Calculated properties

compound	symmetry	case	theory	remark	result	experiment
orthorhombic GeSCl2	Pnna	Ga substituting for Ge	the study of a defect in DD-RSH-CAM (with r2SCAN+rVV10's lattice and size correction)	-	donor ionisation energy E_C − E_D calculated with DD-RSH-CAM 3.94 eV; defect acceptor level above the VBM (DD-RSH-CAM) 2.28 eV; deepest defect level from the nearest band edge (DD-RSH-CAM) 2.28 eV	-
orthorhombic HfCoSi	Pnma	(101) slab	r2SCAN	on (101), with the saddle 1.07 eV below the gas	energy barrier for dissociating gaseous H2O on the surface (r²SCAN) 0.00 eV	-
triclinic Cu13Ge2	P-1	(001) slab	r2SCAN	-	surface energy σ 1.23 J/m²	-
tetragonal TiSb2	I4/mcm	(211) slab	r2SCAN+rVV10	-	workfunction 4.44 eV	-
rhombohedral BaSr7Al12O24Se2	R3m	(11-20) slab	r2SCAN	-	E_vac − E_VBM 3.28 eV	-
hexagonal Mg2PtAl	P6_3/mmc	-	r2SCAN	-	density 6.35 g/cm³; cohesive energy per atom 3.93 eV atom⁻¹; density of states at the Fermi level 0.269 per eV per atom	-
LiLa(CO3)2	C2/c	-	r2SCAN+rVV10	-	bulk modulus 102 GPa	-
orthorhombic Ca4CuGa3	Amm2	-	r2SCAN+rVV10	-	E_form -0.40 eV atom⁻¹	-
Mg3ZnTe4	Pmn21	-	r2SCAN+rVV10	-	E_b (hydrogenic donor) 46.3 meV; effective donor Bohr radius a_D 19.7 angstrom; static relative permittivity ε_r screening a point charge 7.9	-
high-temperature clinopyroxene LiCrSi2O6	-	-	r2SCAN+U	-	mean atomic volume 10.2 Å³/atom	volume 10.15 Å³/atom (335 K, diffraction)
rhombohedral Bi14Te13S8	R3	(0001) slab	r2SCAN+rVV10	-	ionization energy (IE) calculated with a semilocal XC functional 4.87 eV; electron affinity χ from a semilocal functional 4.52 eV	-
Cu2CdSnSeS3	Cm	-	r2SCANh	-	magnetic moment 0.00 μ_B/atom	-
tetragonal Ba3GeO5	I4/mcm	-	a learned potential, on slabs that it relaxed and DFT didn't	-	⟨γ⟩_Wulff (MLIP-relaxed slabs, not DFT-relaxed) 0.90 J/m²; Wulff area fraction of the main facet family from slabs relaxed with a machine-learning potential but not with DFT 48 %; flatness of the Wulff polyhedron based on surface slabs relaxed only with a machine-learned force field 1; elongation of the Wulff polyhedron based on surface slabs relaxed by a machine-learned force field instead of DFT 1.085; Wulff particle sphericity Ψ (surface slabs relaxed by a machine-learning force field, not DFT) 0.93	-
CoNb4Te4	Pbam	-	r2SCAN+rVV10	-	equilibrium crystal shape (ECS) elongation 7.4; equilibrium morphology flatness 1.07; fractional area of the dominant set of symmetry-equivalent faces on the Wulff polyhedron 54 %; ⟨γ⟩_Wulff 0.24 J/m²; formation energy at a particle size of 5 nm -0.410 eV atom⁻¹; degree of sphericity of the equilibrium crystal habit 0.63	-
trigonal CaCd2Sb2	P-3m1	(10-12) slab	r2SCAN+rVV10	-	surface energy σ 0.64 J/m²	-
tetragonal ordered Cd0.2Zn0.8O	I-4m2	-	r2SCAN	-	mean atomic volume 12.6 Å³/atom	-